Calculated properties

HISS gives Pb3SSe2 (C2/m) a computed band gap of 0.90 eV.

DFT (PBEsol) predicts that a (11-20)-oriented rhombohedral ordered PbS₀.₅Te₀.₅ surface (R3m) (10.6 Å slab) has a computed band gap of 1.11 eV.

HSE06 hybrid DFT gives a (110) film of MnFeAl2 (about 8 Å thick, with Co for the outermost Fe) a computed band gap of 0.00 eV.

HSE06 hybrid DFT predicts that a (1 1 0)-oriented monoclinic Sn₄CuAu₂ surface (C2/m) (3.9 Å slab) has a computed band gap of 0.00 eV.

HSE06 hybrid DFT gives a (10-10)-oriented hexagonal AlRuZr surface (P-62m) (14.7 Å slab) a computed band gap of 0.00 eV.

DFT-LDA predicts that monoclinic Mo₂Ti₂NbS₁₀ (Cm) has a computed band gap of 0.00 eV.

TM predicts that a (1 0 1)-oriented tetragonal Pd₄As surface (P-42₁c) (7.6 Å slab) has a computed band gap of 0.00 eV.

SOGGA predicts that a (1 0 0)-oriented tetragonal SnNi₆Se₂ surface (I4mm) (5.5 Å slab) has a computed band gap of 0.00 eV.

r2SCAN meta-GGA predicts that a (1 1 0)-oriented orthorhombic AlGa₂N₃ surface (C222₁) (12.7 Å slab) has a computed band gap of 0.36 eV. Measurements on AlGa2N3 (alloy, P63mc) find a band gap of 4.09 eV (film, photoluminescence peak).

HSE06 hybrid DFT gives a (0 0 1)-oriented tetragonal Zr₈La surface (I4/mmm) (6.8 Å slab) a computed band gap of 0.00 eV.

HSE06 hybrid DFT gives the (110) surface of Y2ScInN4 (Pmm2) (8.4 Å film) a computed band gap of 1.09 eV.

DFT (PBEsol) gives a (100)-oriented film of GaPd₂Sr₂ (roughly 10 angstroms thick, using the ordered phase's crystallographic axes, outermost strontium atoms replaced by barium) a computed band gap of 0.00 eV.

r2SCAN meta-GGA gives Ta12Os3Ru (I4/mmm) a computed band gap of 0.00 eV.

LAK gives monoclinic Sn₂VO₆ (C2/m) a computed band gap of 1.00 eV.

B3LYP gives LuScNb2O8 (P2) a computed band gap of 5.37 eV.

HSE06 hybrid DFT predicts that a (10-10)-oriented hexagonal RuSc₆P₂ surface (P-62m) (12.4 Å slab) has a computed band gap of 0.00 eV.

HSE06 hybrid DFT predicts that a (100)-oriented film of AlZn₂CaSi (thickness ≈ 12 Å, indexed as {100} in the underlying tetragonal cell, Sr substituted for the outermost Ca) has a computed band gap of 0.00 eV.

HSE06 hybrid DFT gives trigonal Cu₂YAs₂ (P-3m1) a computed band gap of 0.00 eV.

HISS predicts that the (010) surface of CsAuS (Cmcm) (8.4 Å film) has a computed band gap of 2.86 eV.

DSH gives NaAu3Co4O8 (Imm2) a computed band gap of 1.66 eV.

HSE06 hybrid DFT predicts that a (1 0 0)-oriented monoclinic PtCo₂ surface (C2/m) (7.7 Å slab) has a computed band gap of 0.00 eV.

HSE06 hybrid DFT predicts that a (11-20)-oriented trigonal Ga₂MnMo₃C₂ surface (P3m1) (4.5 Å slab) has a computed band gap of 0.00 eV.

vdW-DF-cx gives the (100) surface of AgAl3 (Pmmn) (7.3 Å film) a computed band gap of 0.00 eV.

r2SCAN meta-GGA gives a (1 1 0)-oriented tetragonal Rh₄Cr surface (I4/m) (4.2 Å slab) a computed band gap of 0.00 eV.